First-principles data

crystal & symmetry & functional & formation energy from the elements [eV atom⁻¹] & experimental value \\
\hline
orthorhombic diruthenium trisilicide & - & PBE & -0.6 & - \\
indium mononitride & - & PET-MAD (a learned potential that was trained on r2SCAN), at its own relaxed structure and not DFT's & -0.1 & formation enthalpy = -17.6 kJ/mol (wurtzite, 298 K) \\
europium oxysulfate & C2/c & r2SCAN+D4 & -2.6 & - \\
lanthanum calcium oxoborate & Cm & HSE06 & -3.1 & - \\
B1 hafnium(IV) carbide & - & MS2 & -0.9 & formation enthalpy = -1.08 eV/atom (fcc metal sublattice, 298 K) \\
3R-ZrCl2 & R3m & vdW-DF-cx & -1.9 & ZrCl2 (phase not stated): formation enthalpy = -120 kcal/mol (single crystal, 298.15 K) \\
NaBrO3 & P213 & vdW-DF2 & -0.7 & formation enthalpy = -334.1 kJ/mol, or -0.6925 eV/atom (298.15 K, National Bureau of Standards evaluation of thermochemical measurements) \\
Heusler Mn$_2$VAl & Fm$\bar{3}$m & vdW-DF2 & -0.3 & - \\
cubic germanium(II) telluride & - & r2SCAN0 & 0.0 & GeTe (R3m): formation enthalpy = -32.64 kJ/mol (298 K) \\
Sr2YNbO6 & P21/c & BLYP & -3.3 & - \\
marcasite FeTe2 & Pnnm & revTPSS & -0.2 & formation enthalpy = -17.3 kcal/mol (ε, 298 K) \\
Mn$_{15}$Si$_{26}$ & I$\bar{4}$2d & LDA & -0.5 & - \\
rock-salt SrO & Fm-3m & optB88-vdW & -3.1 & formation enthalpy = -592 kJ/mol (298 K, Kubaschewski thermochemical tables) \\
Heusler Mn$_2$VGa & Fm$\bar{3}$m & PBEsol & -0.2 & - \\
zircon-type terbium orthovanadate & - & PBEsol & -3.1 & - \\
sodium iridate & C2/m & rev-vdW-DF2 & -1.3 & - \\
CsYZnSe3 & Cmcm & vdW-DF-cx & -1.5 & - \\
LiCu$_3$TiS$_4$ & P$\bar{4}$3m & HSEsol & -1.0 & - \\
EuIn$_2$As$_2$ & P6$_3$/mmc & revPBE+D3 & -0.6 & - \\
A15 trivanadium silicide & Pm$\bar{3}$n & r2SCAN+D4 & -0.5 & formation enthalpy = -37 kcal/mol (A15, 298 K) \\
scheelite-type strontium molybdate(VI) & - & optB88-vdW & -2.8 & formation enthalpy = -370 kcal/mol (298 K) \\
L10 iron platinum & - & r2SCAN & -0.3 & formation enthalpy = -45.9 kJ/mol (give or take 0.02) \\
CsLu$_7$S$_{11}$ & Cmce & r2SCAN & -2.3 & - \\
SmPd2Al3 & P6/mmm & revPBE & -0.8 & - \\